Computed values

AlGa2F6 (C2/m) was studied in DFT-PBEsol, where its density of states within about 0.2 eV of the Fermi energy equals 0.092 states/eV per atom.
Within DFT-PBEsol, Mn3P (P6322) (remark: not the ground state) is found to have a ρ_calc of 6.402 g/cc, an average nearest-neighbor distance ⟨d_NN⟩ of 2.210 Å, a unit-cell edge length a of 5.223 Å, a lattice parameter c of 4.299 Å and a ⟨d⟩ from the P site to its 6 NNs of 2.210 Å. When Mn3P (I-4) is measured, the density is 6.753 g/cm³ (X-ray).
L21 InPd2Mn (+2% biaxial strain in the (001) plane) was studied in SCAN+rVV10, where its net spin moment equals 1.10 μ_B/atom.
SnHgCu2S2Se2 (P1) was studied in PET-OMat-S (machine-learned potential), where its incompressibility equals 55 GPa.
Within GFN1-xTB (tight binding), SnGeSi6 (C2) (I-4 order) is found to have a V/N of 23.3 A^3/atom.
Within rVV10, SnCl2 (P63mc) is found to have a V/N of 29.7 A^3/atom. Measurements on SnCl2 (Pnma) find a volume of 26.49 Å³/atom (diffraction).
Within DFT-PBEsol, PuSi (Pm-3m) is found to have a net spin moment of 2.68 μ_B/atom. In experiments on PuSi (Pnma), the saturation moment per atom is 0.165 μB (saturation magnetisation).
Bi2SnCaO8 (Imm2) was studied in DFT-r2SCAN, where its E_form equals -1.52 eV per atom.